Computed values

* stishovite (SiO2): PBEsol mean atomic volume 8 Å³ per atom; vs experiment: volume 7.79 Å³/atom (diffraction)
* GaSb-I: RPBE mean atomic volume 32 Å³ per atom
* orthorhombic ordered In0.75Ga0.25P0.25As0.75 in Pmm2, no. 25, -3% (001) biaxial strain: PET-OMAD-S (machine-learned potential) mean atomic volume 25 Å³ per atom
* cubic CdS in F-43m, no. 216, [001] axis strained uniaxially by +1%: PET-OMat-S (machine-learned potential) mean atomic volume 26 Å³ per atom; vs experiment: unstrained CdS (F-43m): volume 24.81 Å³/atom (diffraction)
* orthorhombic NbO2 in Pbcn, no. 60: PET-OMAD-S (machine-learned potential) mean atomic volume 12 Å³ per atom; vs experiment: NbO2 (I41/a): volume 11.72 Å³/atom (diffraction)
* LiAg3O2 in Ibam, +2.25% biaxial strain in the (001) plane: PET-OMAD-S (machine-learned potential) mean atomic volume 14 Å³ per atom; vs experiment: unstrained LiAg3O2 (Ibam): volume 14.10 Å³/atom (diffraction)
* monoclinic ordered NbWAs1.5P2.5 in Cm, no. 8, [010] axis strained uniaxially by +1%: PET-OMat-S (machine-learned potential) mean atomic volume 17 Å³ per atom
* monoclinic Na2CoSnO4 in C2/m, no. 12: r2SCAN mean atomic volume 11 Å³ per atom
* demicheleite-(Br) (BiSBr) in Pnma, no. 62, -4.5% (100) biaxial strain: PBE+D3(BJ) mean atomic volume 25 Å³ per atom; vs experiment: unstrained BiSBr (Pnma): volume 26.00 Å³/atom (diffraction)
* monoclinic HfW3Mo2N6 in C2/m, no. 12, under an applied pressure of 6 GPa: SevenNet-l3i5 (machine-learned potential) mean atomic volume 10 Å³ per atom
* RuCoSi4 in R-3m, at 4 GPa: PBE mean atomic volume 14 Å³ per atom
* orthorhombic PbRuO3Se in Amm2, no. 38: PBEsol mean atomic volume 16 Å³ per atom
* monoclinic CrFeCo2N4 in Cm, no. 8: r2SCAN mean atomic volume 10 Å³ per atom
* trigonal Ag6TeSe5 in P3m1, no. 156, -3% (0001) biaxial strain: MACE-MPA-0 (machine-learned potential) mean atomic volume 26 Å³ per atom
* orthorhombic AgLiS in Cmcm, no. 63, +2% (010) biaxial strain: LDA mean atomic volume 18 Å³ per atom
* GeSi3O8 in Immm, +1.5% biaxial strain in the (001) plane: PBE mean atomic volume 9 Å³ per atom